* Cu2In3Au2 (C2/m): HSE12 computed band-gap energy 0.00 eV
* Cu6In2BiSb (P-6m2): BLYP (remark: doubtful: it includes the strain energy of another functional's geometry) enthalpy of formation 0.32 eV atom⁻¹
* AgFeI4 (C2): SOGGA11 maximum site-projected spin moment 3.488 μ_B
* C4H9N7 (P21/m): mTASK (remark: doubtful) effective mass of electrons 3.44 m_e
* CoPt3 (Pm-3m), spins up-up-down-down: GGA-PBEsol magnetization M 0.00 μ_B/atom; vs experiment: Co0.25Pt0.75 (Pm-3m): saturation moment per atom = 0.7 μB
* HfCoSi (Pnma), +2.4% biaxial strain in (001), no Poisson relaxation: GGA-PBEsol density of states within about 0.4 eV of the Fermi energy 0.702 states/eV per atom, E_strain 20.31 meV atom⁻¹, mean in-plane stress (negative in compression) 9.245 GPa
* Li2CdSiS2Se2 (Cc), +1.5% biaxial strain in (001), no Poisson relaxation: HSE computed min. direct gap 2.903 eV
* CsBrF6 (R-3m), ε = +3% along [0001], all other strain components zero: GLLB-SC computed min. direct gap 6.158 eV
* ZrCo5 (F-43m): GGA-PBEsol longitudinal wave velocity of the polycrystalline aggregate 5.968 km s⁻¹, transverse acoustic velocity vT in polycrystalline form 3.018 km s⁻¹, θD from elastic constants 439.0 K
* PdAuIn4 (P4/mmm): MS-PBEl computed band-gap energy 0.00 eV
* Cs2HfClBr5 (I4mm), on the lattice of Cs2TiClBr5: GGA-PBEsol (remark: doubtful) harmonic average of the effective mass of holes over crystal directions 1.076 m_e
* La2NiO4 (I4/mmm), +1% (001) biaxial strain: GGA-PBEsol (remark: doubtful) E_strain 1.473 meV atom⁻¹, mean in-plane stress (negative in compression) 2.044 GPa